First-principles data

Compound, Symmetry, Case, Method, Remark, Result, experiment
Sr2PtCd, "R3m, No. 160", -, optB86b-vdW, -, N(E) within ~0.2 eV of EF 0.603 states/eV per atom, -
La3AsOS2, "C2/m, No. 12", -, MS1, doubtful: it includes the strain energy of another functional's geometry, formation energy per atom -2.36 eV atom⁻¹, -
Sr2HfPtO6, "C2/m, No. 12", -, DFT (PBEsol), -, formation energy per atom -2.59 eV atom⁻¹, -
H2CdF4, C2/m, at 7.5 GPa, DFT (LDA), -, volume per atom 8.6 Å³ per atom, -
MnSe, "P-3m1, No. 164", ε_biax = +1% in the (0001) plane, PBEsol+DMFT, -, largest persistent d-electron local moment in the paramagnet 4.765 Bohr magnetons; maximum equal-time d-shell moment 4.789 Bohr magnetons, -
CuZnAlSe3, Cm, -, DFT (r2SCAN), -, formation energy per atom -0.78 eV atom⁻¹, -
Pt5Al3, Pbam, -, DFT (LDA), doubtful: it includes the strain energy of another functional's geometry, formation energy per atom -0.97 eV atom⁻¹, formation enthalpy -704 kJ/mol (quoted from the de Boer and Pretorius compilations)
Sb4As2SeS2, P-1, P-1 order, optB88-vdW, -, calculated band-gap energy 0.00 eV, -
ZnGaAlS4, "I-4, No. 82", ε_biax = +1.2% in the (001) plane, DFT (PBEsol), -, volume per atom 20.6 Å³ per atom, -
Cu3GaTe4, "I-42m, No. 121", constrained to the Ag3GaTe4 lattice, vdW-DF-cx, -, N(E) within ~0.2 eV of EF 0.768 states/eV per atom, -
TaGe, "Fm-3m, No. 225", -, DFT (r2SCAN), -, elastic tensor component C44 38.43 GPa; Voigt-Reuss-Hill Poisson ratio ν_VRH 0.304; longitudinal sound speed in the polycrystalline material 4.712 km/s; polycrystalline transverse sound velocity 2.499 km/s; elastic Debye temperature θD 318.1 K, -
SnReS4, C2/m, -, rVV10, -, N(E) within ~0.2 eV of EF 0.642 states/eV per atom; spin polarization near EF 42.74 %; maximum local spin moment 0.661 Bohr magnetons, -
VMo2Si3C6, "P3m1, No. 156", -, DFT (PBEsol), -, volume per atom 11.2 Å³ per atom, -
Ti3NbB4, "R-3m, No. 166", -, PET-OMat-S (machine-learned potential), -, formation energy per atom -0.41 eV atom⁻¹, -
CsInCdCl6, "P312, No. 149", constrained to the CsGaCdCl6 lattice, evGW0@r2SCAN, -, calculated band-gap energy 6.79 eV, -
Hg3Zn4Te7, R3m, R3m order with 29% unlike pairs, DFT (LDA), doubtful: it includes the strain energy of another functional's geometry, energy relative to the R3m ordering with 43% unlike pairs 0.638 meV/atom, -
ZrTe2, "P63mc, No. 186", +3.6% [11-20] uniaxial strain, r2SCAN+D3(BJ), -, N(E) within ~0.2 eV of EF 0.219 states/eV per atom; E(ε) − E(0) 8.137 meV/atom; applied uniaxial stress (σ > 0 for tension) 2.287 GPa, -
ZrCo2Ga Heusler alloy, -, ε_biax = +2% in the (001) plane, PET-OMat-S (machine-learned potential), -, E(ε) − E(0) 7.925 meV/atom; direction-averaged in-plane stress σip (positive for tension) 4.465 GPa, -
Y3GaO6, Cmc21, -, HLE17, -, median optical transition energy 9.519 eV, -
Cd3Be5Te8, "R3m, No. 160", -, DFT (r2SCAN), -, density ρ 5.367 g/cm3; mean NN distance 2.531 Å; lattice parameter a 4.214 Å; c 84.70 Å; mean Be-site bond distance (CN = 4) 2.520 Å, -
MgSc2Fe, "P4/mmm, No. 123", ε_biax = +2% in the (001) plane, revTPSS, doubtful, mean Fermi velocity ⟨vF⟩ 3.137 10⁵ m/s; E(ε) − E(0) 6.236 meV/atom, -
B2PAs, Cm, -, evGW0@r2SCAN, -, calculated band-gap energy 1.71 eV, -
FeBi2PbO6, "R3, No. 146", "R3 ordering, 100% unlike pairs", DFT (r2SCAN), -, lattice parameter a 5.864 Å; c 14.62 Å; density ρ 8.890 g/cm3; mean NN distance 2.109 Å, -
Mn3Sn, "P63/mmc, No. 194", at 6 GPa, DFT (LDA), -, net magnetization 1.05 Bohr magnetons per atom, -
HfZrV6Ge4, "Amm2, No. 38", ε_biax = -2.4% in the (001) plane, r2SCAN+D3(BJ), "doubtful: the average over energy may be far from the value at the Fermi level itself, and can even change the other way", N(E) within ~0.4 eV of EF 0.460 states/eV per atom, -
Nb2CO2, "R-3m, No. 166", -, MACE-MPA-0 (machine-learned potential), doubtful: it includes the strain energy of another functional's geometry, formation energy per atom -1.74 eV atom⁻¹, -
PbGe3, "I-42d, No. 122", -, DFT (LDA), -, calculated band-gap energy 0.00 eV, -
Fe3Co, "Immm, No. 71", ε_biax = +4.5% in the (010) plane, MACE-MPA-0 (machine-learned potential), -, volume per atom 12.4 Å³ per atom, -
Sm2BiO2, "I4/mmm, No. 139", -, hybrid DFT (HSE06), -, calculated band-gap energy 0.00 eV, -
Ti2Cu3, "I4/mmm, No. 139", ε_biax = +0.5% in the (001) plane, EAM (force field), -, E(ε) − E(0) 0.065 meV/atom; direction-averaged in-plane stress σip (positive for tension) 0.229 GPa, -
LiP3O8, "C2/m, No. 12", -, SCAN+rVV10, doubtful: it relaxed to a cell whose proportions differ from the given one's by over 8%, volume per atom 10.2 Å³ per atom, -
MoPbO2, "P3m1, No. 156", -, DFT (LDA), -, volume per atom 13.7 Å³ per atom, -